Computed values

crystal & symmetry & system & method & remark & result & lab value \\
\hline
C12H12S4 & P21/c & - & r2SCANh & - & computed lowest direct band-gap energy E_dir 2.272 eV & - \\
Mg2PbGeO4 & Cm & - & PBEsol & - & computed lowest direct band-gap energy E_dir 1.718 eV & - \\
Pb₃SnTe₄ & #12 & +0.5% biaxial strain parallel to (001) & TASK & - & computed lowest direct band-gap energy E_dir 1.334 eV & - \\
C₈H₄Cr₂Se₈P₂ & #64 & - & r2SCAN0 & - & computed lowest direct band-gap energy E_dir 2.358 eV & - \\
BiN₂F₅ & #71 & - & GW (G0W0@r2SCAN) & - & computed lowest direct band-gap energy E_dir 6.629 eV & - \\
PbGeTeO6 & P-6c2 & - & DSH & - & computed lowest direct band-gap energy E_dir 4.916 eV & - \\
RbKZnTe & #216 & - & MS-B86bl & - & computed lowest direct band-gap energy E_dir 2.005 eV & - \\
ordered In₀.₂₅Al₀.₇₅S & #186 & +3% biaxial strain parallel to (0001) & MS1 & - & computed lowest direct band-gap energy E_dir 2.442 eV & - \\
Au2ScInS4 & P2221 & - & HSE06 & - & computed lowest direct band-gap energy E_dir 2.175 eV & - \\
Pb2CdO2I2 & C2/m & - & DSH & - & computed lowest direct band-gap energy E_dir 3.671 eV & - \\
C₄H₆O & #15 & - & DD-RSH-CAM & - & computed lowest direct band-gap energy E_dir 8.182 eV & - \\
TiMnO₃ & #161 & - & HSE06 & - & computed lowest direct band-gap energy E_dir 3.164 eV; max. atomic spin moment m_s 4.143 μ_B & ordered moment 3.9 μB (for Mn, at 2 K, by neutron diffraction) \\
In₃Al₂P₄Sb & #160 & - & HSE06 & - & computed lowest direct band-gap energy E_dir 1.074 eV & - \\
CdBH₅ & #15 & - & HSE06 & - & computed lowest direct band-gap energy E_dir 3.654 eV; reciprocal of the direction-averaged inverse hole effective mass 1.022 m_e & - \\
BeZn₃Se₄ & #215 & under uniaxial strain of +1.5% in the [001] direction & HSE06 & - & computed lowest direct band-gap energy E_dir 2.872 eV; reciprocal of the direction-averaged inverse hole effective mass 0.366 m_e; energy relative to the unstrained structure 0.934 meV/atom; applied uniaxial stress (σ > 0 for tension) 0.942 GPa & - \\
C₅H₆N₂O₄ & #2 & at 1.5 GPa & rVV10 & - & computed lowest direct band-gap energy E_dir 3.046 eV & - \\
ordered Cs₁.₅Rb₁.₅Bi & #156 & - & HSEsol & - & computed lowest direct band-gap energy E_dir 0.406 eV & - \\
KOsAlH6 & P312 & - & r2SCAN & - & computed lowest direct band-gap energy E_dir 2.761 eV & - \\
SrAl₂P₂ & #194 & - & PBEsol & doubtful: the gap is so narrow that the bands may be crossed or inverted & computed lowest direct band-gap energy E_dir 1.353 eV & - \\
BeCd3Se2Te2 & Pmm2 & - & PBEsol & - & computed lowest direct band-gap energy E_dir 0.679 eV & - \\
Kr & P63/mmc & - & DD-r2SCANH & - & computed lowest direct band-gap energy E_dir 12.18 eV & Kr (solid, Fm-3m): band gap 11.61 eV \\
Mg₂GeS₄ & #164 & lattice fixed to that of Mg₂SiS₄ & HSE06 & - & computed lowest direct band-gap energy E_dir 2.871 eV & - \\
C14H12F12I2N2 & P-1 & at 6 GPa & optB88-vdW & - & computed lowest direct band-gap energy E_dir 3.676 eV & - \\
C₃H₃IN₂O₃ & #11 & at 3 GPa & r2SCANh & - & computed lowest direct band-gap energy E_dir 3.267 eV & - \\
MgHg3Se4 & C2/m & - & WC & - & computed lowest direct band-gap energy E_dir 0.636 eV & - \\
C₆F₈O₄ & #2 & under uniaxial strain of +3% in the [100] direction & GLLB-SC & - & computed lowest direct band-gap energy E_dir 5.130 eV & - \\
C₆H₄BClF₃NO₂ & #15 & - & N12-SX & - & computed lowest direct band-gap energy E_dir 4.983 eV & - \\
SrLa₂SnO₆ & #146 & +2% biaxial strain parallel to (0001) & r2SCAN & - & computed lowest direct band-gap energy E_dir 4.230 eV & - \\
SiO₂ & #1 & - & SCAN & - & computed lowest direct band-gap energy E_dir 6.448 eV & SiO2 (P42/mnm): optical gap 8.75 eV (single crystal, 290 K, optical absorption threshold) \\
SnSiGeO6 & P1 & - & r2SCAN & - & computed lowest direct band-gap energy E_dir 3.781 eV & - \\
ordered Sn₀.₁₂₅Si₀.₈₇₅C & #160 & -1% biaxial strain parallel to (0001) & LDA & - & computed lowest direct band-gap energy E_dir 2.256 eV & - \\
rhombohedral S & R-3 & at 1 GPa & evGW0@r2SCAN & - & computed lowest direct band-gap energy E_dir 3.979 eV & - \\